{"formula": "monoclinic VB₂O₄", "sg": "C2/c", "xc": "r2SCAN+U+rVV10", "remark": "without scattering by spins", "κL along a at room temperature (BTE, r2SCAN+U) [W/(m K)]": 40.95, "r2SCAN+U phonon thermal conductivity in the b direction at room temperature from the Boltzmann transport equation [W/(m K)]": 43.58, "c-axis lattice thermal conductivity at room temperature from the Boltzmann transport equation with r2SCAN+U [W/(m K)]": 54.87, "orientation-averaged κph at room temperature with all elements monoisotopic (Boltzmann transport, r2SCAN with a Hubbard U correction) [W/(m K)]": 46.21, "lattice thermal conductivity along the most conductive direction at room temperature (BTE, r2SCAN+U) [W/(m K)]": 54.94}
{"formula": "rhombohedral MgNiF₆", "sg": "R3̄", "xc": "r2SCAN+U", "κL along a at room temperature (BTE, r2SCAN+U) [W/(m K)]": 9.23, "r2SCAN+U phonon thermal conductivity in the b direction at room temperature from the Boltzmann transport equation [W/(m K)]": 9.23, "c-axis lattice thermal conductivity at room temperature from the Boltzmann transport equation with r2SCAN+U [W/(m K)]": 12.23, "lattice thermal conductivity along the most conductive direction at room temperature (BTE, r2SCAN+U) [W/(m K)]": 12.23, "phonon mean free path at 50% cumulative lattice thermal conductivity at room temperature (BTE, r2SCAN+U) [nm]": 37.1, "orientation-averaged κph at room temperature with all elements monoisotopic (Boltzmann transport, r2SCAN with a Hubbard U correction) [W/(m K)]": 10.29}
{"formula": "V2WO6", "sg": "P42/mnm", "xc": "r2SCAN+U", "remark": "without scattering by spins", "κL along a at room temperature (BTE, r2SCAN+U) [W/(m K)]": 11.53, "r2SCAN+U phonon thermal conductivity in the b direction at room temperature from the Boltzmann transport equation [W/(m K)]": 11.53, "c-axis lattice thermal conductivity at room temperature from the Boltzmann transport equation with r2SCAN+U [W/(m K)]": 8.16, "lattice thermal conductivity along the most conductive direction at room temperature (BTE, r2SCAN+U) [W/(m K)]": 11.53, "orientation-averaged κph at room temperature with all elements monoisotopic (Boltzmann transport, r2SCAN with a Hubbard U correction) [W/(m K)]": 10.46}
{"formula": "MgV4O10", "sg": "P-1", "xc": "r2SCAN+U", "remark": "without scattering by spins", "κL along a at room temperature (BTE, r2SCAN+U) [W/(m K)]": 7.69, "r2SCAN+U phonon thermal conductivity in the b direction at room temperature from the Boltzmann transport equation [W/(m K)]": 9.50, "c-axis lattice thermal conductivity at room temperature from the Boltzmann transport equation with r2SCAN+U [W/(m K)]": 9.49, "lattice thermal conductivity along the most conductive direction at room temperature (BTE, r2SCAN+U) [W/(m K)]": 10.61, "orientation-averaged κph at room temperature with all elements monoisotopic (Boltzmann transport, r2SCAN with a Hubbard U correction) [W/(m K)]": 9.03}
{"formula": "zircon-type GdVO₄", "xc": "r2SCAN+U", "remark": "without scattering by spins", "κL along a at room temperature (BTE, r2SCAN+U) [W/(m K)]": 7.48, "r2SCAN+U phonon thermal conductivity in the b direction at room temperature from the Boltzmann transport equation [W/(m K)]": 7.48, "c-axis lattice thermal conductivity at room temperature from the Boltzmann transport equation with r2SCAN+U [W/(m K)]": 9.28, "lattice thermal conductivity along the most conductive direction at room temperature (BTE, r2SCAN+U) [W/(m K)]": 9.28, "orientation-averaged κph at room temperature with all elements monoisotopic (Boltzmann transport, r2SCAN with a Hubbard U correction) [W/(m K)]": 8.11, "expt.": "thermal conductivity 8.5 W/(m K) (in the basal plane, 295 K, quasi-one-dimensional flash method), thermal conductivity 11.37 W/(m K) (zircon type, along c)"}
{"formula": "CaMnF6", "sg": "R-3", "xc": "r2SCAN+U", "remark": "without scattering by spins", "κL along a at room temperature (BTE, r2SCAN+U) [W/(m K)]": 1.51, "r2SCAN+U phonon thermal conductivity in the b direction at room temperature from the Boltzmann transport equation [W/(m K)]": 1.51, "c-axis lattice thermal conductivity at room temperature from the Boltzmann transport equation with r2SCAN+U [W/(m K)]": 2.19, "lattice thermal conductivity along the most conductive direction at room temperature (BTE, r2SCAN+U) [W/(m K)]": 2.19, "orientation-averaged κph at room temperature with all elements monoisotopic (Boltzmann transport, r2SCAN with a Hubbard U correction) [W/(m K)]": 1.74}
{"formula": "triclinic NiSnF₄", "sg": "P1̄", "xc": "r2SCAN+U", "remark": "without scattering by spins", "κL along a at room temperature (BTE, r2SCAN+U) [W/(m K)]": 1.60, "r2SCAN+U phonon thermal conductivity in the b direction at room temperature from the Boltzmann transport equation [W/(m K)]": 1.52, "c-axis lattice thermal conductivity at room temperature from the Boltzmann transport equation with r2SCAN+U [W/(m K)]": 1.32, "lattice thermal conductivity along the most conductive direction at room temperature (BTE, r2SCAN+U) [W/(m K)]": 1.63, "orientation-averaged κph at room temperature with all elements monoisotopic (Boltzmann transport, r2SCAN with a Hubbard U correction) [W/(m K)]": 1.44}
{"formula": "monoclinic BaMn₂O(PO₄)₂", "sg": "C2", "xc": "r2SCAN+U", "remark": "without scattering by spins", "κL along a at room temperature (BTE, r2SCAN+U) [W/(m K)]": 4.15, "r2SCAN+U phonon thermal conductivity in the b direction at room temperature from the Boltzmann transport equation [W/(m K)]": 2.72, "c-axis lattice thermal conductivity at room temperature from the Boltzmann transport equation with r2SCAN+U [W/(m K)]": 1.25, "lattice thermal conductivity along the most conductive direction at room temperature (BTE, r2SCAN+U) [W/(m K)]": 4.18, "orientation-averaged κph at room temperature with all elements monoisotopic (Boltzmann transport, r2SCAN with a Hubbard U correction) [W/(m K)]": 2.69}
{"formula": "pyroxene SrMnGe₂O₆", "xc": "r2SCAN+U", "remark": "without scattering by spins", "κL along a at room temperature (BTE, r2SCAN+U) [W/(m K)]": 4.63, "r2SCAN+U phonon thermal conductivity in the b direction at room temperature from the Boltzmann transport equation [W/(m K)]": 3.86, "c-axis lattice thermal conductivity at room temperature from the Boltzmann transport equation with r2SCAN+U [W/(m K)]": 5.05, "lattice thermal conductivity along the most conductive direction at room temperature (BTE, r2SCAN+U) [W/(m K)]": 5.20, "orientation-averaged κph at room temperature with all elements monoisotopic (Boltzmann transport, r2SCAN with a Hubbard U correction) [W/(m K)]": 4.57}
{"formula": "orthorhombic Ca₂CuO₃", "sg": "Immm", "xc": "r2SCAN+U", "remark": "without scattering by spins", "κL along a at room temperature (BTE, r2SCAN+U) [W/(m K)]": 8.74, "r2SCAN+U phonon thermal conductivity in the b direction at room temperature from the Boltzmann transport equation [W/(m K)]": 11.34, "c-axis lattice thermal conductivity at room temperature from the Boltzmann transport equation with r2SCAN+U [W/(m K)]": 9.04, "lattice thermal conductivity along the most conductive direction at room temperature (BTE, r2SCAN+U) [W/(m K)]": 11.34, "orientation-averaged κph at room temperature with all elements monoisotopic (Boltzmann transport, r2SCAN with a Hubbard U correction) [W/(m K)]": 9.83}
{"formula": "rhombohedral LiAl(CO₃)₂", "sg": "R3̄", "xc": "r2SCAN+U", "κL along a at room temperature (BTE, r2SCAN+U) [W/(m K)]": 14.28, "r2SCAN+U phonon thermal conductivity in the b direction at room temperature from the Boltzmann transport equation [W/(m K)]": 14.28, "c-axis lattice thermal conductivity at room temperature from the Boltzmann transport equation with r2SCAN+U [W/(m K)]": 4.69, "lattice thermal conductivity along the most conductive direction at room temperature (BTE, r2SCAN+U) [W/(m K)]": 14.28, "phonon mean free path at 50% cumulative lattice thermal conductivity at room temperature (BTE, r2SCAN+U) [nm]": 21.1, "orientation-averaged κph at room temperature with all elements monoisotopic (Boltzmann transport, r2SCAN with a Hubbard U correction) [W/(m K)]": 11.14}
{"formula": "Rb2V3O8", "sg": "P4bm", "xc": "r2SCAN+U", "remark": "without scattering by spins", "κL along a at room temperature (BTE, r2SCAN+U) [W/(m K)]": 1.28, "r2SCAN+U phonon thermal conductivity in the b direction at room temperature from the Boltzmann transport equation [W/(m K)]": 1.28, "c-axis lattice thermal conductivity at room temperature from the Boltzmann transport equation with r2SCAN+U [W/(m K)]": 0.42, "lattice thermal conductivity along the most conductive direction at room temperature (BTE, r2SCAN+U) [W/(m K)]": 1.28, "orientation-averaged κph at room temperature with all elements monoisotopic (Boltzmann transport, r2SCAN with a Hubbard U correction) [W/(m K)]": 1.00}